How well do first-principles methods describe Gd3Mn2C6 (P63/m)?

### Lattice constant a
| source | value | notes |
|---|---|---|
| measured | 8.15 Å | single crystal, single-crystal X-ray diffraction |
| PBE+U | 8.16 Å | calculated |

### Lattice constant c
| source | value | notes |
|---|---|---|
| measured | 5.049 Å | single crystal, single-crystal X-ray diffraction |
| PBE+U | 5.051 Å | calculated |